According to r²SCAN+D3(BJ), AsSb5 [Cm] (-1.6% biaxial strain in the (001) plane) has a volume of 31.2 Å³ per atom.
At the SevenNet-l3i5 (machine-learned potential) level, C2LaZr [R-3m] shows a volume of 16.2 Å³ per atom.
At the r2SCAN level, Ga2NbV2 [P4/mbm] shows a volume of 14.9 Å³ per atom.
At the r2SCAN level, PbPt3Sb2 [Cmcm] shows a volume of 21.3 Å³ per atom.
At the HSE06 level, Pt4NiCuGa2 [P4/mmm] shows a volume of 13.8 Å³ per atom.
At the PET-MAD-S 1.6 (machine-learned potential) level, Ruddlesden-Popper strontium orthostannate [I4/mmm] shows a volume of 14.9 Å³ per atom.
According to PBEsol, SnSi6C2Ge5 [R3m] (at 3 GPa) has a volume of 18.2 Å³ per atom.
At the r²SCAN+rVV10 level, BaHf2O6Sr [Fm-3m] shows a volume of 14.2 Å³ per atom.
According to PET-OMat-S (machine-learned potential), B3InNP3 [Pm] (at 3 gigapascals) has a volume of 13.2 Å³ per atom.
According to r2SCAN, MgNa2Se4Si [I-42m] has a volume of 27.3 Å³ per atom.
As measured, Ca2Nb2O7 (Pna21) has a volume of 12.73 Å³/atom (293 K, diffraction). At the r2SCAN level, calcium pyroniobate [C2/m] shows a volume of 16.1 Å³ per atom.
At the SOGGA11 level, Al5CuRh4 [P4/mmm] (ε_biax = -1.2% in the (001) plane) shows a volume of 13.4 Å³ per atom.
According to AM05, BCaPt3 [P4mm] has a volume of 15.4 Å³ per atom.
According to r²SCAN+D3(BJ), H4Pb [C2/c] (at 1 gigapascals) has a volume of 13.3 Å³ per atom.
According to r2SCAN, Ag3Pt2 [R-3m] has a volume of 16.2 Å³ per atom.
According to OFR2, CsCl-type cobalt monosilicide (uniaxially strained by -1% along [111]) has a volume of 10.4 Å³ per atom.
When SnO2 (P42/mnm) is measured, the volume is 11.97 Å³/atom (diffraction). At the PBEsol level, fluorite-type SnO2 [Fm-3m] shows a volume of 10.9 Å³ per atom.
At the PET-OMAD-S (machine-learned potential) level, Hg2MgSTe2 [Cm] shows a volume of 30.6 Å³ per atom.
At the BEEF-vdW level, GaIr3 [Fm-3m] shows a volume of 15.0 Å³ per atom.
At the HSE06 level, K2O4PTl [Imm2] shows a volume of 17.7 Å³ per atom.
At the MACE-MPA-0 (machine-learned potential) level, Au2C2N2SeTe [P3m1] shows a volume of 27.1 Å³ per atom.
According to PET-OMat-S+D3(BJ) (machine-learned potential), AgGdOSe [P4/nmm] has a volume of 18.1 Å³ per atom.
Measurements on unstrained Cs2I6Po (Fm-3m) find a volume of 45.52 Å³/atom (diffraction). According to optB88-vdW, Cs2I6Po [Fm-3m] (ε_biax = +3% in the (110) plane) has a volume of 49.8 Å³ per atom.
According to PBEsol, GeMgSe2 [P4/mmm] has a volume of 20.9 Å³ per atom.
According to EAM (force field), Ag3Mo4 [Fmmm] (remark: doubtful: it relaxed to a cell whose proportions differ from the given one's by over 8%) has a volume of 16.7 Å³ per atom.
According to r2SCAN, TiZrAl4 [F-43m] has a volume of 16.7 Å³ per atom.
According to r2SCAN, GeMnSc [P4/nmm] (remark: doubtful) has a volume of 17.9 Å³ per atom.
Experimentally, CoFe (Pm-3m) has a volume of 11.66 Å³/atom (diffraction). According to BEEF-vdW, CsCl-type CoFe has a volume of 11.6 Å³ per atom.
At the HSE06 level, Cl6Mg2Pb [P-31m] (ε_biax = +1.5% in the (0001) plane) shows a volume of 25.7 Å³ per atom.
According to HSE06, Au6PdSn [I4/mmm] has a volume of 17.6 Å³ per atom.
According to r2SCAN, BaGa5Ru2 [Immm] has a volume of 21.0 Å³ per atom.
At the r2SCAN level, In4Cd3 [R-3m] (at 4.5 GPa) shows a volume of 23.0 Å³ per atom.